Simulation summary

With SevenNet-l3i5 (machine-learned potential), we obtain for Zn₃CdTe₄ (space group P3m1) an atomic volume of 31.3 Å^3/atom.
With SevenNet-l3i5+D3(BJ) (machine-learned potential), we obtain for TiZr₂HfO₈ (space group Pmm2) (at 10 gigapascals) an atomic volume of 10.4 Å^3/atom.
With DFT-PBEsol, we obtain for LaAl (space group Pm3̄m) an atomic volume of 26.4 Å^3/atom.
With DFT-PBE, we obtain for SnSi2Ge3 (space group Imm2) (+2.4% biaxial strain in the (001) plane) an atomic volume of 25.1 Å^3/atom.
Calculations on In2GaN3 (space group Imm2) with RPBE yield an atomic volume of 15.2 Å^3/atom.
With rev-vdW-DF2, we obtain for BeZrCTe (space group R3m) an atomic volume of 16.7 Å^3/atom.
With rev-vdW-DF2, we obtain for tungsten (W) an atomic volume of 15.8 Å^3/atom. Experimentally, it has a volume of 15.85 Å³/atom (298 K, diffraction).
Calculations on scandium niobate (ScNbO₄) (space group P4̄m2) with SevenNet-0+D3(BJ) (machine-learned potential) yield an atomic volume of 10.5 Å^3/atom.